Formula & Space group & System & Method & Cell volume per atom [Å³ per atom] & measured \\
\hline
RbLaGeS$_4$ & P2$_1$ & - & r2SCAN+rVV10 & 27.3 & - \\
Fe$_3$Rh & Pm$\bar{3}$n & - & PBE & 12.8 & - \\
Li$_4$VO$_4$F & I$\bar{4}$ & - & r2SCAN & 10.4 & - \\
YCrRuB$_6$ & Imm2 & spin-unpolarized & r2SCAN & 9.5 & - \\
Y3Pt2P2 & R-3m & - & r2SCAN+rVV10 & 22.5 & - \\
Cr$_3$Si$_{11}$O$_{16}$Se$_9$ & C2/m & - & r2SCAN+rVV10 & 17.6 & - \\
BaLaAgTe3 & Cmcm & - & r2SCAN+rVV10 & 34.1 & - \\
Sm(OH)S·2H2O & Cm & - & vdW-DF-cx & 11.3 & - \\
Sc6NiTe2 & P-62m & - & PBE & 21.8 & - \\
SrMgMn2O4 & I-42m & - & r2SCAN & 13.1 & - \\
aluminum arsenide (AlAs) & - & - & r2SCAN+rVV10 & 22.7 & volume 22.67 Å³/atom (diffraction) \\
Fe$_2$AuF$_3$ & C2 & - & r2SCAN+U & 20.1 & - \\
KNa$_2$CrF$_6$ & P4mm & - & r2SCAN+U & 13.8 & - \\
KPt$_3$IrO$_8$ & R$\bar{3}$m & - & r2SCAN & 16.4 & - \\
NbMoO$_4$ & P2$_1$ & - & r2SCAN & 11.4 & - \\
Co5F12 & P2/m & - & r2SCAN+U & 12.4 & - \\
NaRu$_2$As$_2$ & I4/mmm & - & r2SCAN+rVV10 & 17.6 & - \\
perovskite YRuO$_3$ & - & - & r2SCAN+rVV10 & 11.3 & - \\
Na$_3$TlBr$_4$ & Pm$\bar{3}$m & - & r2SCAN & 30.4 & - \\
CeIr$_2$ & Fd$\bar{3}$m & - & r2SCAN & 18.2 & - \\
RbTi$_3$PbBi$_4$ & P6/mmm & spin-unpolarized & r2SCAN & 30.9 & - \\
ThOTe & P4/nmm & - & r2SCAN+rVV10 & 21.7 & volume 21.47 Å³/atom (diffraction) \\
CeMg$_7$NiIn & Immm & - & r2SCAN & 22.9 & - \\
BaHgSe$_2$ & I4/mcm & - & r2SCAN+rVV10 & 31.6 & BaHgSe2 (Pmc21): volume 30.76 Å³/atom (153 K, diffraction) \\